{"compound": "SrAt2", "space_group": "P-3m1", "method": "r²SCAN+D3(BJ)", "V/N [Å³/atom]": 48.8}
{"compound": "Ti2ZnCdMg4", "space_group": "P4/mmm", "system": "1 + 1 superlattice", "method": "SevenNet-0 (machine-learned potential)", "remark": "not the ground state", "V/N [Å³/atom]": 19.4}
{"compound": "Ca4Co3Ir3Pb2", "space_group": "R-3m", "system": "1 + 1 superlattice", "method": "MACE-MPA-0 (machine-learned potential)", "V/N [Å³/atom]": 19.4}
{"compound": "Ni2Sn3", "space_group": "P-3m1", "method": "HISS", "remark": "doubtful: it relaxed to a cell whose proportions differ from the given one's by over 8%", "V/N [Å³/atom]": 18.2}
{"compound": "Ba2Pt2InSnGe4", "space_group": "P4mm", "system": "1 + 1 superlattice", "method": "PBEsol", "V/N [Å³/atom]": 22.9}
{"compound": "orthorhombic NiGe", "space_group": "Pnma", "method": "optB86b-vdW", "V/N [Å³/atom]": 13.6, "expt.": "volume = 13.40 Å³/atom (diffraction)"}
{"compound": "CoCuPtAl2", "space_group": "Pmn2_1", "system": "2 + 2 superlattice", "method": "PET-OMat-S (machine-learned potential)", "V/N [Å³/atom]": 13.4}
{"compound": "AgCuIn2", "space_group": "P-6m2", "method": "r2SCAN", "V/N [Å³/atom]": 19.2}